Computed values

C15 EuRh$_{2}$ was studied in PBEsol+U, where its net magnetization equals 2.20 μB/atom. MgSc2Fe (space group P4/mmm) was studied in LDA (remark: doubtful: it includes the strain energy of another functional's geometry), where its formation energy from the elements equals -0.16 eV atom⁻¹. Within PET-MAD-S 1.6+D3(BJ) (machine-learned potential), zircon-type LuVO$_{4}$ (space group No. 141) is found to have an elastic stiffness c44 of 50.56 GPa, a Hill-averaged Poisson ratio of 0.328, a speed of sound (longitudinal, polycrystalline) of 5.812 km/s, a shear sound speed (polycrystalline) of 2.944 km/s and a Debye temperature derived from elastic moduli of 421.8 K. Within MACE-MPA-0 (machine-learned potential), C3 Fe6 N2 (space group No. 166) (remark: doubtful: it relaxed to a cell whose proportions differ from the given one's by over 8%; without LO-TO splitting) is found to have a highest phonon wavenumber at q = 0 (without LO–TO splitting) of 494 cm⁻¹. Within SOGGA, FeIr6Al (space group P4/mmm) (spins up-up-down) is found to have a D(E) averaged from about 0.4 eV below to about 0.4 eV above E$_{F}$ of 0.949 states/eV per atom, a DOS spin polarization near E$_{F}$ of 5.45 % and a highest spin magnetic moment among all atomic sites of 2.250 μB. Within HSE06, RbIn$_{2}$TiCl$_{6}$ (rubidium indium titanium chloride) (space group No. 146) (biaxial ε$_{∥}$ = +0.75%, (0001) plane) (remark: doubtful: the run may have ended in a false, metastable or unconverged electronic or spin state) is found to have a calculated band-gap energy of 0.00 eV. ordered ZnGa$_{0.5}$Al$_{1.5}$O$_{4}$ (space group No. 8) was studied in r2SCAN (remark: doubtful), where its directionally averaged hole effective mass (harmonic mean) equals 1.910 m_0. Sc2O3 (space group C2/m) (+3.6% shear strain between [001] and [010]) was studied in r2SCAN, where its electron band mass equals 2.58 m_0. Within PBEsol, La1 O6 Pt1 Sb1 (space group No. 149) ((10-10) in-plane biaxial strain of -2.4%, no out-of-plane cell relaxation) is found to have a strain energy E$_{s}$ of 16.40 meV per atom and a mean in-plane stress σ$_{∥}$ (positive = tensile) of -8.228 GPa. RbKHfCl$_{6}$ (rubidium potassium hafnium chloride) (space group No. 82) was studied in RS-DDH+SOC, where its calculated band-gap energy equals 7.13 eV. Within PBEsol, F6 Ge1 K2 Mn1 (space group No. 148) is found to have a formation energy from the elements of -2.44 eV atom⁻¹. Within PET-OMAD-S+D3(BJ) (machine-learned potential), C$_{16}$H$_{4}$F$_{6}$P$_{2}$Se$_{2}$ (space group No. 2) (pressure: 3 GPa) (remark: doubtful: it relaxed to a cell whose proportions differ from the given one's by over 8%) is found to have a V/N of 10.6 A^3/atom. Cu$_{3}$Ni$_{3}$C$_{2}$ (copper nickel carbide) (space group No. 155) was studied in LDA, where its D(E) averaged from about 0.2 eV below to about 0.2 eV above E$_{F}$ equals 0.415 states/eV per atom. Within N12, Ag4In3Sn3 (space group P2/c) is found to have a D(E) averaged from about 0.4 eV below to about 0.4 eV above E$_{F}$ of 0.394 states/eV per atom. Within MACE-MPA-0 (machine-learned potential), ZrV$_{2}$C (zirconium vanadium carbide) (space group No. 63) is found to have a wavenumber of the lowest-lying optical phonon at the Brillouin zone centre (negative if imaginary) of 112.8 cm⁻¹. ordered Ba$_{0.5}$Sr$_{0.5}$GaH$_{5}$ (space group No. 44) was studied in HSE06+BSE, where its n$_{BSE}$(589 nm) equals 2.248. FeIr$_{2}$ intermetallic (space group No. 164) (moments aligned ↑↑↓) was studied in LDA, where its net magnetization equals 0.14 μB/atom. MnO (manganese oxide) (space group No. 166) ((0001) in-plane biaxial strain of -3.6%, no out-of-plane cell relaxation) was studied in PBEsol, where its avg. NN distance r$_{NN}$ equals 2.131 Å, its smallest first-neighbour distance of oxygen equals 2.131 Å and its distance from O to its farthest first-shell neighbor equals 2.131 Å. Within r2SCAN, BiAgSe$_{2}$ (bismuth silver selenide) (space group No. 113) is found to have a calculated band-gap energy of 0.66 eV. Experiment gives BiAgSe2 (P-3m1) a band gap of 0.6 eV (at an unstated temperature). Within PBE+U, BaGdMn$_{4}$O$_{7}$ (barium gadolinium manganese oxide) (space group No. 36) is found to have a V/N of 15.4 A^3/atom. F6 N1 O2 Sb1 (space group No. 65) (pressure: 8 GPa) was studied in DD-r2SCANH, where its calculated minimum direct energy gap equals 9.668 eV and its median photon energy of the optical transitions equals 18.31 eV. C$_{2}$H$_{2}$N$_{2}$S$_{2}$ (space group No. 61) was studied in r2SCAN+D3(BJ), where its calculated band-gap energy equals 3.05 eV. Within r2SCAN, CsCuBr$_{3}$ (cesium copper bromide) (space group No. 194) is found to have a density of 4.705 g/cm³, an avg. NN distance r$_{NN}$ of 2.827 Å, a unit-cell parameter a of 7.522 Å, a c-axis length of 6.282 Å and a ⟨d⟩ from the Cu site to its 6 NNs of 2.593 Å. Hf$_{2}$Co$_{3}$Si (hafnium cobalt silicide) (space group No. 194) was studied in optB86b-vdW (remark: doubtful: it includes the strain energy of another functional's geometry), where its formation energy from the elements equals -0.66 eV atom⁻¹.